* BaLaMnO<sub>4</sub> in #107: PBEsol net magnetic moment μ 0.55 μB per atom
* V<sub>2</sub>MoWO<sub>10</sub> in #81: BEEF-vdW (remark: not the ground state; doubtful: it relaxed to a cell whose proportions differ from the given one's by over 8%) net magnetic moment μ 0.14 μB per atom
* Mn<sub>4</sub>C<sub>5</sub> in #87: HSE06 net magnetic moment μ 0.91 μB per atom
* hexagonal FeGe in P6/mmm, +1.5% biaxial strain in the (10-10) plane: HISS net magnetic moment μ 1.35 μB per atom [measured: unstrained FeGe (cubic B20, P213): saturation moment per atom = 0.5 μB]
* PbMnF<sub>6</sub> in #166: PBEsol net magnetic moment μ 0.38 μB per atom
* Ba<sub>2</sub>ZrMnO<sub>6</sub> in #225: vdW-DF (remark: not the ground state) net magnetic moment μ 0.30 μB per atom
* TiFeNiAl in #216, under biaxial strain of +1.5% in the (001) plane: PBEsol net magnetic moment μ 0.02 μB per atom
* VGaF<sub>6</sub> in #148, under biaxial strain of +1.5% in the (0001) plane: LDA (remark: doubtful: it relaxed to a cell whose proportions differ from the given one's by over 8%) net magnetic moment μ 0.25 μB per atom
* YZn3Co2 in Cmmm: r²SCAN net magnetic moment μ 0.44 μB per atom
* Sc<sub>3</sub>CoIrSn in #139: r²SCAN (remark: doubtful: it relaxed to a cell whose proportions differ from the given one's by over 8%) net magnetic moment μ 0.22 μB per atom
* Mn5Sn in Cmmm: LDA net magnetic moment μ 0.54 μB per atom
* Mn4Ru2AlGa5 in I4mm: r²SCAN (remark: not the ground state) net magnetic moment μ 1.17 μB per atom
* MnFe<sub>2</sub>Co<sub>3</sub> in #123: r²SCAN net magnetic moment μ 2.33 μB per atom
* Fe3GaAl2 in P4/mmm: r²SCAN (remark: doubtful: it relaxed to a cell whose proportions differ from the given one's by over 8%) net magnetic moment μ 1.02 μB per atom
* Ta3Fe in P4/mmm: LDA (VWN) net magnetic moment μ 0.10 μB per atom
* Co<sub>2</sub>IrSi<sub>3</sub> in #123, lattice parameters set to Ru<sub>2</sub>IrSi<sub>3</sub> values: PBEsol net magnetic moment μ 0.04 μB per atom
* Fe6SnSi in P4/mmm: PBEsol+SOC net magnetic moment μ 1.38 μB per atom
* InGaV<sub>2</sub>As<sub>4</sub> in #38: r2SCAN+rVV10 net magnetic moment μ 0.50 μB per atom
* RbVBr<sub>3</sub> in #194: HSE06 (remark: not the ground state) net magnetic moment μ 0.60 μB per atom
* Mn<sub>3</sub>MoS<sub>8</sub> in #166: HSE06 net magnetic moment μ 0.92 μB per atom
* NbCoGa<sub>2</sub> in #123, -3% [100] uniaxial strain: r2SCAN+rVV10 net magnetic moment μ 0.15 μB per atom
* BaEuIr2Ge6 in Amm2: r2SCAN+SOC net magnetic moment μ 0.67 μB per atom
* FeCoNi<sub>3</sub> in #8: r²SCAN net magnetic moment μ 1.34 μB per atom
* Ba<sub>2</sub>V<sub>3</sub>O<sub>9</sub> in #4, +2.25% [001] uniaxial strain, lateral dimensions fixed: r2SCAN+D3(BJ)-ATM net magnetic moment μ 0.07 μB per atom
* Ca<sub>2</sub>MnO<sub>3</sub> in #71: PBEsol net magnetic moment μ 0.51 μB per atom
* Li<sub>2</sub>ScMnSe<sub>4</sub> in #10: r²SCAN net magnetic moment μ 0.50 μB per atom
* MnGa2S4 in I-4, -3% biaxial strain in the (001) plane: r2SCAN+SOC net magnetic moment μ 0.71 μB per atom
* Hf<sub>2</sub>CrN<sub>3</sub> in #71: vdW-DF-C09 net magnetic moment μ 0.38 μB per atom
* YTiS in #129: LDA net magnetic moment μ 0.09 μB per atom
* Ni<sub>8</sub>Sn in #139, (001) biaxial strain, ε<sub>∥</sub> = +3%, ε<sub>⊥</sub> = 0: HSE03 (remark: doubtful: it relaxed to a cell whose proportions differ from the given one's by over 8%) net magnetic moment μ 0.62 μB per atom
* Cu<sub>2</sub>MnGeSe<sub>3</sub>Te in #8: HSE06 net magnetic moment μ 0.62 μB per atom
* Sc2Mn2RuSn in C2/m: PBEsol net magnetic moment μ 0.67 μB per atom